First-principles data

Crystal; Symmetry; System; measured; Method; Remark; Volume [Å³/atom]
SnO2 (tin dioxide); No. 82; -; SnO2 (P42/mnm): volume = 11.92 Å³/atom (diffraction); MACE-MPA-0 (machine-learned potential); -; 24.5
wurtzite beryllium telluride; No. 186; biaxial ε_∥ = +2.4%, (0001) plane; -; PBEsol; -; 22.9
PdPt5; No. 123; -; -; r2SCAN; -; 15.2
AgCdHfPd; No. 216; -; -; HSE06; -; 18.1
Al4InP2Sb3; No. 160; -; -; r²SCAN+D3(BJ)-ATM; -; 26.4
NbRh2W5; No. 115; -; -; PET-OMAD-S (machine-learned potential); -; 15.4
Au2BaSn2; No. 11; -; Au2BaSn2 (P4/nmm): volume = 25.76 Å³/atom (273 K, diffraction); HSE03+SOC; -; 26.2
Al2GaLu2N5; No. 166; -; -; PBEsol; -; 10.5
alpha-yttrium dicarbide; -; -; volume = 13.95 Å³/atom (diffraction); PBEsol; -; 13.5
InSeI (indium selenoiodide); No. 12; -; InSeI (I41/a): volume = 36.45 Å³/atom (diffraction); rVV10; doubtful: it relaxed to a cell whose proportions differ from the given one's by over 8%; 34.9
Cu3Ni; No. 25; -; -; r2SCAN; -; 11.1
KRbSSe; No. 156; -; -; SOGGA11; -; 44.7
AgMgZr; No. 129; -; -; PBEsol; -; 19.9
C5Si3; No. 6; -; -; PBEsol; -; 9.2
B2InO6Sr; No. 148; -; -; HSE06; -; 12.5
MnTa4; No. 87; -; -; HSE06; -; 16.7
Ba5Bi2OSe; No. 123; -; -; r2SCAN; -; 38.2
Al2Pd; No. 225; -; -; r2SCAN; -; 17.1
AgCl6Ta; No. 148; biaxial ε_∥ = -0.75%, (0001) plane; -; BEEF-vdW; -; 27.0
Na2ZrF6 (sodium hexafluorozirconate); No. 189; -; Na2ZrF6 (P21/c): volume = 13.34 Å³/atom (diffraction); PET-MAD-S 1.6 (machine-learned potential); -; 11.1
Na2PtSe2; Cmc21; -1.2% uniaxial strain along [010]; -; PBEsol; -; 22.2
Cu2PdSc2; No. 139; -; -; SevenNet-l3i5 (machine-learned potential); -; 16.4
CsNbO3; R3m; -; CsNbO3 (P21/c): volume = 18.67 Å³/atom (diffraction); optPBE-vdW; -; 15.9
HfSbTi; No. 129; -; -; HSE06; -; 20.0